DFT results

WAgGa (No. 129)
functional: DFT (r2SCAN)
atomic volume: 16.1 Å^3/atom

CaCuAs (No. 194)
functional: DFT (PBEsol)
atomic volume: 19.4 Å^3/atom

HfZrSe3Te (No. 156), +2% biaxial strain parallel to (0001)
functional: optPBE-vdW
atomic volume: 28.7 Å^3/atom

Sc2TiCu3 (No. 65)
functional: HSE03
remark: doubtful
atomic volume: 16.6 Å^3/atom

W2CuPd3 (No. 25)
functional: DFT (r2SCAN)
atomic volume: 14.4 Å^3/atom

ZnCdAl2Cl8 (No. 1)
functional: SevenNet-l3i5+D3(BJ) (machine-learned potential)
atomic volume: 27.4 Å^3/atom

Al3GaP2Sb2 (No. 5)
functional: DFT (r2SCAN)
atomic volume: 24.5 Å^3/atom

Co2NbSi2 (No. 139)
functional: AM05
atomic volume: 12.5 Å^3/atom

BaCaBi2O4I2 (No. 38)
functional: DFT (r2SCAN)
atomic volume: 23.6 Å^3/atom

Zn4SnSiO8 (No. 82)
functional: SevenNet-0 (machine-learned potential)
atomic volume: 12.9 Å^3/atom

hexagonal perovskite Ba5Ta4O15, uniaxial [1-100] strain of -1.6%
functional: hybrid DFT (HSE06)
atomic volume: 14.2 Å^3/atom
measured: unstrained Ba5Ta4O15 (P-3m1): volume = 14.23 Å³/atom (diffraction)

CaPdRhGe2 (No. 119)
functional: hybrid DFT (HSE06)
atomic volume: 18.1 Å^3/atom

B19 VPt (Pmma)
functional: DFT (LDA)
atomic volume: 13.5 Å^3/atom
measured: VPt (P4/mmm): volume = 14.08 Å³/atom (diffraction)

CrZnAl2 (No. 119)
functional: optPBE-vdW
atomic volume: 13.9 Å^3/atom

isoferroplatinum (FePt3), +0.8% biaxial strain parallel to (001)
functional: hybrid DFT (HSE06)
remark: not the ground state
atomic volume: 14.8 Å^3/atom
measured: unstrained FePt3 (Pm-3m): volume = 14.42 Å³/atom (diffraction)

Ti2WNi (Fm-3m)
functional: hybrid DFT (HSE06)
atomic volume: 14.5 Å^3/atom

TaAs2 (No. 180)
functional: DFT (LDA)
atomic volume: 16.2 Å^3/atom

Ag2CuAl3 (No. 6)
functional: hybrid DFT (HSE06)
atomic volume: 15.8 Å^3/atom

Ca2AuN (No. 160)
functional: mBEEF
atomic volume: 20.9 Å^3/atom
measured: Ca2AuN (Cmcm): volume = 19.89 Å³/atom (diffraction)

Ca3YAu4Li4 (No. 8)
functional: r²SCAN+SOC
atomic volume: 21.3 Å^3/atom

Ag2ZnPbSe4 (No. 82)
functional: DFT (r2SCAN)
atomic volume: 27.1 Å^3/atom

NaRhSSe (No. 160)
functional: DFT (LDA)
atomic volume: 18.4 Å^3/atom

Cd3SSeTe (P3m1)
functional: Stillinger-Weber (force field)
atomic volume: 28.6 Å^3/atom

Ba2Ga3Si (No. 38)
functional: r²SCAN+SOC
atomic volume: 27.8 Å^3/atom

LaYAl2 (No. 38)
functional: SevenNet-l3i5 (machine-learned potential)
atomic volume: 27.5 Å^3/atom

In2AlBAs4 (No. 38), external pressure of 4 GPa
functional: vdW-DF3-opt1
atomic volume: 21.6 Å^3/atom

Ti2SnS5Se (No. 156)
functional: DFT (LDA)
atomic volume: 19.4 Å^3/atom

rutile VO2 (P42/mnm), +0.75% biaxial strain in the (110) plane
functional: SevenNet-0 (machine-learned potential)
atomic volume: 10.5 Å^3/atom
measured: unstrained VO2 (P42/mnm): volume = 9.77 Å³/atom (diffraction)

MgZn2S3 (No. 156)
functional: DFT (PBEsol)
atomic volume: 20.3 Å^3/atom

Ca2P (No. 141)
functional: r²SCAN+SOC
atomic volume: 33.9 Å^3/atom

BaSn2Ge2 (No. 139)
functional: PET-OMat-S (machine-learned potential)
atomic volume: 29.5 Å^3/atom

Lu2B (No. 225)
functional: hybrid DFT (HSE06)
atomic volume: 20.5 Å^3/atom